compound; space group; system; method; cell volume per atom [Å3/atom]; experimental value
tetragonal tantalum ruthenium germanide TaRu₃Ge₂; P4/mmm; -0.8% uniaxial strain along [001]; PBEsol; 14.1; -
As2Se3; C2/m; -1% uniaxial strain along [010]; r²SCAN+D3(BJ); 24.0; unstrained As2Se3 (C2/m): volume = 23.13 Å³/atom (diffraction)